First-principles data

| Crystal | Symmetry | Case | Functional | Remark | Result | lab value |
|---|---|---|---|---|---|---|
| Al₄Co₃ | C2/m, no. 12 | - | DFT-PBEsol | - | computed band gap 0.00 eV | - |
| AlAgCo₂ | P3m1, no. 156 | - | DFT-PBEsol | - | density of states within about 0.2 eV of the Fermi level 0.805 states/eV per atom; mean Fermi velocity 2.904 10⁵ m/s; spin polarisation near the Fermi level -48.19 %; shear modulus (Hill average) 56.86 GPa; Young's modulus (Hill average) 151.8 GPa; elastic constant C11 230.0 GPa | - |
| NiSe | P4₂/mnm, no. 136 | - | DFT-r2SCAN | - | density of states within about 0.2 eV of the Fermi level 0.734 states/eV per atom | - |
| Rh₂DySi₂ | I4/mmm, no. 139 | Zr substitutional on Dy, 1/5 substitution | DFT-r2SCAN | - | density of states within about 0.4 eV of the Fermi level 0.545 states/eV per atom; spin polarisation near the Fermi level -30.17 %; net spin moment of the cell 19.44 μB; largest spin moment on one atom 4.701 μB | - |
| Be2Zn3Se5 | R3m | (11-20) surface, 5.8 Å film | DFT-HSE06 | - | ionization potential 6.44 eV | - |
| AlNiPtMg | F4̄3m, no. 216 | - | r2SCAN+rVV10 | - | density of states within about 0.2 eV of the Fermi level 0.475 states/eV per atom; mean Fermi velocity 6.736 10⁵ m/s | - |
| stannite Cu2ZnGeSe4 | I-42m | Fe substituting for Cu, 1 in 8 | MACE-MPA-0 (machine-learned potential) | - | substitution energy 0.71 eV | - |
| Pt₂SnSTe₃Se₂ | Cm, no. 8 | - | r2SCAN+SOC | doubtful: it includes the strain energy of another functional's geometry | energy of mixing from SnPt2SSe5 and SnPt2STe5 in the Cm structure 23.96 meV/atom | - |
| MnK₂H₆ | Fm3̄m, no. 225 | - | DFT (LDA) | - | shear modulus (Hill average) 10.03 GPa; Young's modulus (Hill average) 25.86 GPa; elastic constant C11 32.91 GPa; elastic constant C12 14.16 GPa; elastic constant C44 10.49 GPa; largest spin moment on one atom 2.960 μB | - |
| CuMg₂As₂O₈ (001) | P1̄, no. 2 | 12.4 Å slab | DFT-HSE06 | - | ionization potential 8.82 eV | - |
| TlRuF₆ (112̄0) | R3̄m, no. 166 | 11.5 Å slab | DFT-r2SCAN | - | net moment 0.38 μB per atom | - |
| RuCr₃ (110) | P4/mmm, no. 123 | 4.0 Å slab | r2SCAN+rVV10 | doubtful: the run may have ended in a false, metastable or unconverged electronic or spin state | net moment 2.33 μB per atom | - |
| AlZn₂Cu₅ (100) | I4/mmm, no. 139 | 3.7 Å slab | PET-MAD-S 1.6 (machine-learned potential) | - | surface energy 1.58 J/m² | - |
| Ni₅Co₄Fe₃ | P2/m, no. 10 | Pt substitutional on Ni (site 1 of 3), 1/10 substitution | DFT-r2SCAN | - | density of states within about 0.4 eV of the Fermi level 0.650 states/eV per atom; spin polarisation near the Fermi level -58.45 %; net spin moment of the cell 38.29 μB; largest spin moment on one atom 3.092 μB | - |
| Zn₃Cu₂Sc₃ | P6̄2m, no. 189 | Al substitutional on Zn, 1/9 substitution | DFT-r2SCAN | - | density of states within about 0.4 eV of the Fermi level 0.725 states/eV per atom | - |
| ZnPt₂Ge₂ (101̄0) | P3̄m1, no. 164 | 11.2 Å slab | HISS | - | work function 4.88 eV | - |
| AlAgYCa (110) | F4̄3m, no. 216 | 5.1 Å slab | DFT-HSE06 | - | density of states within about 0.2 eV of the Fermi level 0.729 states/eV per atom | - |
| InZr₄GeN₂ | P6̄m2, no. 187 | - | DFT-r2SCAN | - | lattice constant a 3.298 Å; lattice constant c 14.15 Å | - |
| NiSc₅Mg₄ (101) | P4/mmm, no. 123 | 12.6 Å slab | DFT-r2SCAN | - | density of states within about 0.2 eV of the Fermi level 0.853 states/eV per atom; largest spin moment on one atom 0.636 μB | - |
| orthorhombic GeS | - | Sb substitutional on Ge, 1/16 substitution | DFT-HSE06 | - | computed widest gap near the Fermi level 1.036 eV; computed gap between filled and empty levels 0.000 eV | undoped GeS (Pnma): band gap 1.59 eV (single crystal, room-temperature absorption) |
| MoW₂TaS₈ | Cm, no. 8 | - | r2SCAN+D3(BJ) | - | lattice constant a 25.14 Å; lattice constant b 3.211 Å; lattice constant c 5.566 Å | - |
| ordered Mg₀.₇₅Cd₀.₂₅Se₀.₂₅Te₀.₇₅ | Amm2, no. 38 | - | DFT-PBEsol | doubtful | static permittivity 8.7 | - |
| L12 TaCo3 | Pm-3m | Pd substituting for Ta, 1 in 8 | DFT-r2SCAN | - | substitution energy 1.12 eV | - |
| Al₆Ga₂Ag₃ | R3̄m, no. 166 | Si substitutional on Al (next to 9 Al and 3 Ga), 1/24 substitution | DFT (LDA) | - | density of states within about 0.4 eV of the Fermi level 0.344 states/eV per atom | - |
| In2Ga2PSb3 | R-3m | (11-20) surface, 7.9 Å film | DFT-r2SCAN | - | surface energy 0.35 J/m² | - |
| Al₂Ga₆NP₇ | R3m, no. 160 | Te substitutional on P (site 3 of 7), 1/21 substitution | DFT-r2SCAN | - | lattice constant a 3.817 Å; lattice constant c 74.72 Å; mean distance from the doped site to its 4 nearest neighbours 2.643 Å; change in volume per atom 2.222 % | - |
| V₂MgCl₆ | C2/m, no. 12 | 2D form, 1 ML | DFT (LDA) | not the ground state; doubtful: it includes the strain energy of another functional's geometry | energy of formation -1.60 eV per atom | - |
| YSc2 | P-3m1 | Hf substituting for Y, 1 in 9 | DFT-PBEsol | - | density of states within about 0.4 eV of the Fermi level 1.633 states/eV per atom | - |
| ScPt2In | - | (110) film, about 9 Å thick, with Al for the outermost In | DFT-PBEsol | - | density of states within about 0.2 eV of the Fermi level 0.453 states/eV per atom | - |
| scheelite HfGeO₄ | - | - | HISS | - | computed widest gap near the Fermi level 7.248 eV; computed gap between filled and empty levels 7.248 eV | - |
| ZnAg₂AsS₄ | I4̄, no. 82 | - | HSE12s | - | density of states within about 0.4 eV of the Fermi level 0.296 states/eV per atom | - |
| Cd4ZnO5 | R3m | - | DFT-r2SCAN | - | volume 15.3 Å³ per atom | - |